Compound; Symmetry; Case; Theory; Remark; Result; expt.
Ga2CuLaMg; #119; -; DFT-HSE06; -; computed bandgap 0.00 eV; -
Ag2PbGeS4; Ama2; -; DFT-r2SCAN; -; "computed maximum gap around the Fermi energy 1.729 eV; computed highest occupied to lowest unoccupied eigenvalue gap 1.729 eV"; band gap 1.68 eV (orthorhombic)
(010) Al4GaAs2Sb3 surface; #8; film thickness 6.3 Å; r2SCAN+rVV10; -; valence band maximum below the vacuum level 5.27 eV; -
Gd2O2Te; #139; -; DFT-HSE06; -; largest single-site spin moment (m_max) 6.850 μ_B; -
(101) ZnAcAsO surface; #129; film thickness 7.6 Å; DFT-HSE06; -; "mean nearest-neighbour distance 2.447 Å; extent of the slab's atomic coordinates along the surface normal 6.848 Å; shortest interatomic contact 2.385 Å"; -
Cu2YMg2Ge2; #166; -; DFT-PBEsol; -; electronic DOS in a window of about ±0.4 eV centered on the Fermi energy 0.224 states/eV per atom; -
Sc5Se4S; #87; -; DFT-PBEsol; -; "electronic DOS in a window of about ±0.2 eV centered on the Fermi energy 0.469 states/eV per atom; arithmetic mean of the Voigt and Reuss shear moduli 46.51 GPa; E_VRH 119.2 GPa; C11 180.3 GPa; C12 55.71 GPa; C13 29.97 GPa"; -
(11-20) rhombohedral USrO4 surface; -; film thickness 5.8 Å; DFT-PBEsol; -; computed bandgap 1.78 eV; -
BiTlNaRb; #160; -; DFT-r2SCAN; -; direction-averaged hole mass m_h (harmonic mean) 0.433 m₀; -
Pb2Ti3O8; C2/m; -; DFT-HSE06; -; formation energy from the elements -2.57 eV per atom; -
TaIrAl; P-62m; neutral Al-on-Ta antisite, 27-atom cell; rev-vdW-DF2; -; electronic DOS in a window of about ±0.4 eV centered on the Fermi energy 0.434 states/eV per atom; -
(10-10) La2GdO3 surface; #164; film thickness 9.2 Å; DFT-r2SCAN; doubtful: the result may have an error that comes from the set-up or the analysis; largest single-site spin moment (m_max) 6.959 μ_B; -
(110) Cu2Ag3 surface; #123; film thickness 8.0 Å; r2SCAN+SOC; doubtful: it includes the strain energy of another functional's geometry; γ_surf 1.18 J m-2; -
Pd2In3; P-3m1; Pb substituting for In (6-fold site), 3.7% Pb; DFT-r2SCAN; -; relative variation of the volume per atom 0.792 %; -
Nb2Ta4C3; #157; N(i)^{0}, 27-site supercell, all Δμ = 0 relative to the elemental phases; DFT-HSE06; doubtful: it includes the strain energy of another functional's geometry; formation energy -1.48 eV; -
(100) LaNaRb2F6 surface; #87; film thickness 12.7 Å; HISS; -; computed E_g (direct) 7.556 eV; -
(101) AuZr4Ge surface; #124; film thickness 6.3 Å; SCAN+rVV10; -; electron work function 3.66 eV; -
defect stannite Ga2ZnSe4; -; V(Ga)^{0}, 35-atom simulation cell; DFT (LDA); doubtful: the moment doesn't fit the electron count, so bands are partly filled on this k-mesh; "total spin magnetic moment of the cell 0.775 μ_B; largest single-site spin moment (m_max) 0.142 μ_B"; -
HgPb2O2Cl2; #12; nanosheet, 1 layer thick; r2SCAN+rVV10; -; electron affinity 3.03 eV; -
Ag2CdSiS4; I-42m; (100) surface, 13.8 Å film; SCAN+rVV10; -; computed bandgap 1.04 eV; bulk Ag2CdSiS4 (Pmn21): band gap 2.56 eV (powder, diffuse reflectance)
(110) AgPdSc2 surface; #225; film thickness 4.7 Å; AM05; -; γ_surf 1.32 J m-2; -
Zr4Sr4O11; #1; Ta(Zr) (site 4 of 4), 1 in every 8 substituted; BLYP; doubtful; "total spin magnetic moment of the cell 0.315 μ_B; largest single-site spin moment (m_max) 0.081 μ_B"; -
tetragonal scheelite VBiO4; -; In(V), 1 in every 4 substituted; B3PW91; -; "computed maximum gap around the Fermi energy 2.413 eV; computed highest occupied to lowest unoccupied eigenvalue gap 2.413 eV"; -
CuAuPtTi; #119; V(Au)^{0}, 32-atom simulation cell; DFT-r2SCAN; -; "average outward displacement of the defect's nearest neighbors -0.070 Å; maximum change in position of a host atom 0.159 Å"; -
Sc3Pt2Ag3; P31m; neutral Ag vacancy, 24-atom cell; DFT-r2SCAN; -; electronic DOS in a window of about ±0.4 eV centered on the Fermi energy 0.600 states/eV per atom; -
(11-20) Si3CGe2 surface; #156; film thickness 3.6 Å; rev-vdW-DF2; -; computed bandgap 0.63 eV; -
AlZn3Ag3; #176; Zn(Al)^{0}, 28-site supercell, all Δμ = 0 relative to the elemental phases; r2SCAN+SOC; doubtful: it includes the strain energy of another functional's geometry; formation energy 0.01 eV; -
Bi2Fe4SO8; Pm; far pair; DFT-HSE06; not the ground state; "computed maximum gap around the Fermi energy 2.033 eV; computed highest occupied to lowest unoccupied eigenvalue gap 2.033 eV; total spin magnetic moment of the cell 40 μ_B; largest single-site spin moment (m_max) 4.199 μ_B"; -
(110) CoIrHfSc surface; #216; film thickness 9.0 Å; DFT-PBEsol; -; γ_surf 1.85 J m-2; -
BiInTi4N2; #187; B(N), 1 in every 8 substituted; HISS; -; electronic DOS in a window of about ±0.4 eV centered on the Fermi energy 0.449 states/eV per atom; -
Zn2HgMg3Te6; #156; Mg(Te)^{0} (site 4 of 6), 36-site supercell, all Δμ = 0 relative to the elemental phases; DFT (LDA); doubtful; formation energy 4.68 eV; -
Li3Ba2TaN4; C2/c; -; DFT-PBEsol; -; cell volume per atom 15.0 A^3/atom; -